As measured, CaTe (Fm-3m) at ambient pressure has a volume of 31.93 Å³/atom (diffraction). At the DFT (PBEsol) level, rock salt CaTe (Fm$\bar{3}$m, #225) (at 4 GPa) shows a V/N of 28.7 Å3/atom.